Calculated properties

HfZrIr6B (space group P4mm)
functional: PBE
ΔEf: -0.8 eV atom⁻¹

orthorhombic LiO3Cl (space group Pnma)
functional: PBE
remark: doubtful: it includes the strain energy of another functional's geometry
ΔEf: -0.6 eV atom⁻¹
measured: LiO3Cl (phase not stated): formation enthalpy = -88.2 kcal/mol, or -0.765 eV/atom (298 K)

orthorhombic WNbSi4 (space group Cmme)
functional: LDA
remark: doubtful: it includes the strain energy of another functional's geometry
ΔEf: -0.5 eV atom⁻¹

tetragonal SnGe2Te3 (space group P4/mmm)
functional: PBE
remark: doubtful: it includes the strain energy of another functional's geometry
ΔEf: -0.1 eV atom⁻¹

orthorhombic NaLaZr2O6 (space group Amm2)
functional: r2SCAN
remark: doubtful: it includes the strain energy of another functional's geometry
ΔEf: -3.5 eV atom⁻¹

monoclinic CaHfNi4Si4 (space group C2/m)
functional: PBEsol
ΔEf: -0.7 eV atom⁻¹

trigonal SnPt2S3Se3 (space group P3m1)
functional: rev-vdW-DF2
ΔEf: -0.4 eV atom⁻¹

fluorite CaF2
functional: PBE+D3(BJ)
remark: doubtful: it includes the strain energy of another functional's geometry
ΔEf: -4.0 eV atom⁻¹
measured: formation enthalpy = -290.3 kcal/mol

cubic Laves phase CaPt2
functional: vdW-DF2
ΔEf: -1.1 eV atom⁻¹

orthorhombic CaPbZr2O6 (space group Pmm2)
functional: PBE
remark: doubtful: it includes the strain energy of another functional's geometry
ΔEf: -2.8 eV atom⁻¹

NaSb (space group F-43m)
functional: PBEsol+D3(BJ)
remark: doubtful: it includes the strain energy of another functional's geometry
ΔEf: 0.8 eV atom⁻¹
measured: NaSb (P21/c): formation enthalpy = -66.11 kJ/mol (selected value of Hultgren et al.)

tetragonal Cd4SSeTe2 (space group P4/mmm)
functional: PBE
ΔEf: -0.3 eV atom⁻¹

orthorhombic WMoSTe3 (space group Imm2)
functional: r2SCAN
remark: doubtful: it includes the strain energy of another functional's geometry
ΔEf: -0.3 eV atom⁻¹

monoclinic ordered Hf0.25Ti0.75Si (space group P21/m), P21/m ordered phase, 30% dissimilar pairs
functional: LAK
remark: doubtful: it includes the strain energy of another functional's geometry
ΔEf: -0.7 eV atom⁻¹

orthorhombic GeIn2S2Te2 (space group Imm2)
functional: PBE
ΔEf: -0.2 eV atom⁻¹

monoclinic TaVO4 (space group P21/c)
functional: PBEsol
ΔEf: -2.7 eV atom⁻¹

tetragonal RuCoSi4 (space group P4/mmm)
functional: PBE
ΔEf: -0.4 eV atom⁻¹

tetragonal Ca4SbBiO (space group I4mm)
functional: WC
remark: doubtful: it includes the strain energy of another functional's geometry
ΔEf: -1.6 eV atom⁻¹

monoclinic CuCr2S4 (space group C2/m)
functional: SevenNet-0 (machine-learned potential)
remark: not the ground state
ΔEf: -0.5 eV atom⁻¹

WC-type MoN
functional: SevenNet-l3i5 (machine-learned potential)
ΔEf: -0.3 eV atom⁻¹
measured: MoN (phase not stated): formation enthalpy = -17 kcal/mol, or -0.369 eV/atom

Li2AgIn (space group Fm-3m)
functional: LDA
ΔEf: -0.3 eV atom⁻¹

shandite-type Co3In2S2
functional: PBEsol
ΔEf: -0.4 eV atom⁻¹

orthorhombic SrAl2PbO6 (space group Imm2)
functional: PBE
ΔEf: -2.3 eV atom⁻¹

trigonal Cu2AlGaO4 (space group P-3m1)
functional: PBEsol
ΔEf: -1.7 eV atom⁻¹